Computed values

α-bismuth(III) telluride | HSE06 hybrid DFT | calculated minimum direct energy gap: 0.75 eV; vs expt.: smallest direct gap = 0.18 eV
Ce2N2Te (I4/mmm) | r2SCAN meta-GGA | mean atomic volume: 20 Å³ per atom
HfS2 (Pca21) | r2SCAN+rVV10 | E_form: -1.7 eV per atom
boric oxide (R3, no. 146) | r2SCAN meta-GGA (remark: without LO-TO splitting) | highest optical phonon frequency at Γ: 1518 cm-1
LaYBi2 (R-3m) | phonons alone in PBEsol, at 300 K | electron mean free path at 300 K: 25.4 nm
lanthanum monochloride (P63/mmc, no. 194) | anisotropic Eliashberg theory in PBEsol | superconducting transition temperature from anisotropic Eliashberg theory: 0.0 K
ScAu2 (I4/mmm) | r2SCAN meta-GGA | E_form: -0.9 eV per atom; vs expt.: formation enthalpy = -250.2 kJ/mol (high-temperature direct synthesis calorimetry)
MgRhH (P4/mmm, no. 123) | DFT (PBEsol) | phonon contribution to the resistivity at T = 300 K along the best-conducting axis: 3.00 uOhm cm | maximum-to-minimum directional resistivity ratio: 2.30 | electron-phonon resistivity at 77 K in the Ziman approximation: 0.59 uOhm cm | temperature coefficient of the phonon-limited resistivity at 300 K: 0.43 % per K | Drude scattering time τ at 300 K: 29.1 fs | ħω_p (PBEsol): 5.91 eV
Tl4BS3I (Cm, no. 8) | r2SCAN meta-GGA | density ρ: 6.29 g cm⁻³ | cohesive energy: 3.26 eV per atom
YZr2Re (Fm-3m, no. 225) | r2SCAN meta-GGA | E_form: 0.1 eV per atom
Na2BaHgSb2 (P3m1, no. 156) | r2SCAN meta-GGA | density ρ: 5.79 g cm⁻³ | cohesive energy: 2.34 eV per atom | DOS at E_F: 0.027 per eV per atom
chromium oxide hydroxide (R3m, no. 160) | a switching path (energies and Berry phases in r2SCAN+rVV10) | ideal switching field: 4.4 MV/cm